First-principles data

With DFT-PBEsol, we obtain for La3Bi6SbAs2 in C2/m (+0.5% (010) biaxial strain) (remark: without LO-TO splitting) a maximum zone-center phonon frequency (no LO-TO splitting) of 139 1/cm. Calculations on Ba2CoO3 in Immm with HISS yield a maximum atom-resolved spin moment of 0.956 μB. Calculations on Ru2Si3 (diruthenium trisilicide) in I4/mmm with r²SCAN+D3(BJ) yield a cell volume per atom of 12.7 Å³/atom. Measurements on Ru2Si3 (P-4c2) find a volume of 13.47 Å³/atom (diffraction). With DFT-r2SCAN, we obtain for Sn4SSeTe2 in R-3m a density of 6.040 g/cm^3, an average nearest-neighbor distance of 3.028 Å, a lattice constant a of 4.350 Å, a lattice constant c of 42.34 Å and a mean Sn-site bond distance (CN = 6) of 3.072 Å. With DFT-r2SCAN, we obtain for Sc4P3Se in Pm-3m a cell volume per atom of 19.1 Å³/atom. With MACE-MPA-0 (machine-learned potential), we obtain for Mg2Sn4Se5Te in P3m1 a lowest zone-center optical phonon frequency (negative if imaginary) of 28.56 1/cm. With TPSS, we obtain for CaYZn4 in F-43m a N(E) within ~0.2 eV of EF of 0.445 states/eV per atom. With DFT-r2SCAN, we obtain for LaBiFeAlO6 in R3 (remark: not the ground state) a calculated energy gap of 1.66 eV. With DFT-PBEsol, we obtain for Sr2AlBiO6 in I4/m a calculated lowest direct bandgap of 0.936 eV. Calculations on BaSr2Tl3S3Cl3 in Cm with SCAN (remark: doubtful: it includes the strain energy of another functional's geometry) yield a mixing enthalpy with respect to R3m SrTlSCl and R3m BaTlSCl of -0.437 meV per atom. Calculations on BaCd2P2 in P-3m1 with DSH yield a calculated lowest direct bandgap of 1.372 eV. As measured, BaCd2P2 (P-3m1) has a band gap of 1.51 eV (extrapolated with Varshni's formula, for 0 K, by photoluminescence). With DFT-HSE06, we obtain for CdZn2Te3 in P3m1 (pressurized to 1.5 GPa) (remark: without LO-TO splitting) a maximum zone-center phonon frequency (no LO-TO splitting) of 193 1/cm. With optB88-vdW, we obtain for NbAg4 in I4/m (remark: doubtful: it includes the strain energy of another functional's geometry) a ΔHf of 0.33 eV atom⁻¹. Calculations on GaAl2BN4 in I-4 ((001) in-plane biaxial strain of -3%, no out-of-plane cell relaxation) with DFT (LDA) yield a calculated lowest direct bandgap of 3.132 eV. With DFT-HSE06, we obtain for Cd3SnS4 in P4/mmm a B0 of 72 GPa. Calculations on CaGa3Ge in Cm with PET-OMat-S (machine-learned potential) yield a ΔHf of -0.29 eV atom⁻¹. With vdW-DF3-opt1, we obtain for BaWF6 in Fm-3m (-2% uniaxial strain parallel to [001]) a calculated energy gap of 0.00 eV. Calculations on Cd3ZnSeTe3 in R3m (-2.25% biaxial strain in the (10-10) plane, other dimensions held) with optB88-vdW yield a total energy per atom referenced to zero strain of 10.05 meV per atom and an average in-plane stress (σxx + σyy)/2 (tensile > 0) of -2.257 GPa. Calculations on ZrWSn2Se8 in C2/m with DFT-HSE06 yield a calculated energy gap of 0.00 eV. Calculations on Rb2CdZnF6 in Fm-3m with GAM yield a cell volume per atom of 16.4 Å³/atom. With DFT-PBEsol, we obtain for AlB2-type ZrB2 in P6/mmm (-1% biaxial strain in the (10-10) plane) a cell volume per atom of 9.9 Å³/atom. Experiment gives unstrained ZrB2 (P6/mmm) a volume of 10.18 Å³/atom (diffraction). Calculations on InGa2TeSe2 in P3m1 with MACE-MPA-0+D3(BJ) (machine-learned potential) yield a second-order elastic constant C44 of 11.88 GPa and a Poisson's ratio (Hill) of 0.253. With HSE03+SOC, we obtain for Ta2WCN2 in Pm a cell volume per atom of 11.2 Å³/atom. With DFT-HSE06, we obtain for W3S8O in Cmmm (pressurized to 8 GPa) a N(E) within ~0.4 eV of EF of 0.348 states/eV per atom. Calculations on ScAlN2 in Cmmm with DFT-r2SCAN yield a cell volume per atom of 10.0 Å³/atom. With DFT-r2SCAN, we obtain for Ba2MgTeO6 in Fm-3m a ΔHf of -2.58 eV atom⁻¹. Calculations on Ru2Al3 in I4/mmm with DFT-PBEsol yield a N(E) within ~0.2 eV of EF of 0.280 states/eV per atom. Calculations on ScNbAs in P4/nmm with DFT-HSE06 (remark: doubtful: it includes the strain energy of another functional's geometry) yield a ΔHf of -1.03 eV atom⁻¹. Calculations on Zr4GaN2S in P-6m2 with revTPSS yield a cell volume per atom of 15.4 Å³/atom. With DFT-r2SCAN, we obtain for RuCoNiAl3 in P4mm (+2% biaxial strain in the (001) plane) an out-of-plane strain ε⊥ for the (001) orientation of -1.320 %. Calculations on V2Rh2ZnIn in P4mm with PET-MAD-S 1.6 (machine-learned potential) yield a cell volume per atom of 15.0 Å³/atom. With DFT-r2SCAN, we obtain for CrB3 in R-3m a ΔHf of -0.20 eV atom⁻¹.